DFT results

tetragonal Co3NiSi8 (space group No. 139), (001) biaxial strain, ε = +2.25% by revTPSS -> theoretical Eg 0.00 eV
vacancy-ordered double perovskite Rb2SnBr6, (001) biaxial strain, ε = -0.75% by DFT-PBEsol -> theoretical Eg 1.06 eV
Heusler ScCu2In (space group No. 225) by DFT-PBEsol -> theoretical Eg 0.00 eV
tetragonal YAl7N8 (space group No. 123), 3 GPa by vdW-DF-cx -> theoretical Eg 0.26 eV
Sc2InGaB2N6 (space group C2) by DFT-PBE -> theoretical Eg 1.71 eV
cubic BiScO3 (space group No. 221) by revPBE -> theoretical Eg 0.86 eV
monoclinic ordered In0.5Al0.5N (space group No. 8) by HSE06@PBE -> theoretical Eg 2.30 eV [measured: In0.5Al0.5N (alloy, wurtzite, P63mc): optical gap 2.56 eV (film, sputtered on sapphire, degenerate n-type 10^20-10^21 cm-3, Burstein-Moss shifted)]
rhombohedral NbV2MoSe6 (space group No. 146) by PW91 (remark: doubtful) -> theoretical Eg 0.00 eV
tetragonal MgSnO2 (space group No. 99) by GW (G₀W₀@PBE) -> theoretical Eg 2.33 eV
orthorhombic ordered GeTe0.5Se0.5 (space group No. 26), (001) biaxial strain, ε = +2.4% by GLLB-SC -> theoretical Eg 1.29 eV
trigonal ordered ZnS0.25Se0.75 (space group No. 156) by GW (G₀W₀@PBEsol) -> theoretical Eg 2.31 eV
orthorhombic Pb7C (space group No. 38) by DFT-PBEsol -> theoretical Eg 0.00 eV
orthorhombic AlAs (space group No. 63) by DFT-PBEsol -> theoretical Eg 0.00 eV [measured: AlAs (cubic, F-43m): band gap 2.16 eV (indirect)]
hexagonal ordered V5Ge1.5Si1.5 (space group No. 189) by DFT-PBEsol -> theoretical Eg 0.00 eV
AlPb2NbO6 (space group Pmm2), on the lattice of ScPb2NbO6 by DFT-r2SCAN -> theoretical Eg 2.49 eV
hexagonal ordered K0.5Li0.5Te (space group No. 194), 1.5 GPa by DFT-HSE06 -> theoretical Eg 0.60 eV
HgCd2SSe2 (space group Imm2) by DFT-PBE (remark: doubtful: the gap is so narrow that the bands may be crossed or inverted) -> theoretical Eg 0.11 eV
SnO2 (space group P6322) by DFT-PBEsol -> theoretical Eg 2.07 eV [measured: SnO2 (rutile, P42/mnm): band gap 3.7 eV]
ilmenite-type MnSnO3 by PBE+U (remark: not the ground state) -> theoretical Eg 0.83 eV
rock-salt CaTe by DFT-r2SCAN -> theoretical Eg 1.96 eV [measured: optical gap 4.1 eV]
hexagonal LaAl2P (space group No. 180) by DFT-r2SCAN -> theoretical Eg 0.00 eV
orthorhombic KSrVO4 (space group No. 62), (100) biaxial strain, ε∥ = +3%, ε⊥ = 0 by DFT-PBE -> theoretical Eg 3.71 eV
tetragonal Ca3F2Br4 (space group No. 139) by DFT (LDA) -> theoretical Eg 3.83 eV
monoclinic Mg2CdZnO4 (space group No. 6) by DFT-PBE -> theoretical Eg 1.21 eV